Calculated properties

We ran r2SCAN on the (10-10) facet of GaN (gallium nitride) (film 13.8 angstroms in thickness) and found that its calculated bandgap is 2.03 eV. Measurements on bulk GaN (P63mc) find a band gap of 3.4 eV (bulk).
We ran PBEsol on the (110) surface of KNaH2 in P4/mmm (10.3 Å film) and found that its calculated bandgap is 2.72 eV.
When the (100) facet of PtNiAl2 intermetallic in Pmn2_1, #31 (film 4.1 angstroms in thickness) is calculated with PBE+rVV10L, the calculated bandgap is 0.00 eV.
We ran PBE0@PBE on the (001) facet of YNbO4 (yttrium niobate) in P2/c, #13 (film 5.3 angstroms in thickness) and found that its calculated bandgap is 6.79 eV. Experimentally, bulk YNbO4 (monoclinic fergusonite, C2/c) has a band gap of 4.55 eV (powder, UV-vis diffuse reflectance).
We ran r2SCAN on ZnSe (zinc selenide) and found that its calculated bandgap is 1.94 eV. In the lab, it shows a band gap of 2.7 eV (bulk).
When HfZrSi2O8 in I-4m2, #119 is calculated with PBEsol0, the calculated bandgap is 7.35 eV.
We ran HSE06@PBE on CaPbF4 (calcium lead fluoride) in P2_1/m, #11 and found that its calculated bandgap is 6.23 eV.
We ran r2SCAN on Cu2AlInSe4 in I-4 and found that its calculated bandgap is 0.69 eV.
We ran PBEsol on a sheet of Bi4Sb2Se9 and found that its calculated bandgap is 0.61 eV.
We ran r2SCAN on Hf4TaVNb2N8 in Fmm2, #42 and found that its calculated bandgap is 0.00 eV.
We ran RPBE on the (110) facet of galena (lead sulfide) in Fm-3m, #225 (film 16.7 angstroms in thickness) and found that its calculated bandgap is 0.90 eV. In experiments on bulk PbS (Fm-3m), the band gap is 0.41 eV (direct).
We ran r2SCAN+D3(BJ) on B2SbAs in P-4m2, #115 and found that its calculated bandgap is 0.94 eV.